Formula, Space group, Method, Volume [Å³/atom], measured
Hg3CrO6, P3121, r²SCAN, 15, -
Mg2Ga2(CN2)5, P1, r2SCANh, 13, -
Sm3ThP4, Cmmm, r²SCAN, 25, -
ScHf2N2, Immm, r²SCAN, 14, -
strontium titanate, R-3c, HSE06, 12, SrTiO3 (Pm-3m): volume 11.91 Å³/atom (diffraction)
TiO(SeO3), C2/m, r2SCAN+D4, 13, -
Ca6CBi2O, Fm-3m, r²SCAN, 24, -
Ag2HfTiO2(AsO4)2, Pna2_1, r2SCAN+rVV10, 14, -
BaBe2S3, Cmcm, r²SCAN, 20, -
LiTi2N3, Immm, r²SCAN, 9, -
Ba3Al2ThO8, P2_1, r²SCAN, 16, -
Tl3MnO4, P6_3, r2SCAN+U, 21, -
Al2B5, C2/m, r²SCAN, 9, -
MgSn2As2S2, R-3m, HSE06+D3, 24, -
cobalt sulfarsenide, Pmn2_1, r2SCAN+rVV10, 15, CoAsS (Pca21): volume 14.49 Å³/atom (diffraction)
Zn3Be2Te5, C2, HSE06, 26, -
Th5Sb3, P4/mmm, r²SCAN, 31, -
Sc3AlB, Pm-3m, r²SCAN, 20, -
Hf6InSb, Pm-3, r²SCAN, 22, -
MnCoGe, Pnma, PBEsol, 12, -
HfNb2Cu, P4/nmm, r²SCAN, 17, -
KTlZnSiTe4, I222, HSE06, 32, -
InSnO2, I4mm, r²SCAN, 21, -
Na3Au5S4, Ccce, r²SCAN, 23, -
InAl3P4, I-42m, HSE06, 22, -
Sn3W4S11, P3, r2SCAN+rVV10, 23, -
La4GeI5, C2/m, r2SCAN+rVV10, 38, -
Au2InSb, Pm, r²SCAN, 22, -
C8H10BN, P2_1, r2SCAN+D4, 10, -
Cs2VSe3, C2/m, r²SCAN, 38, -
LaMnTe4, P4/nmm, r2SCAN+rVV10, 32, -
1T-TaS2, P-3m1, vdW-DF3-opt2, 19, TaS2 (Fmm2): volume 35.06 Å³/atom (diffraction)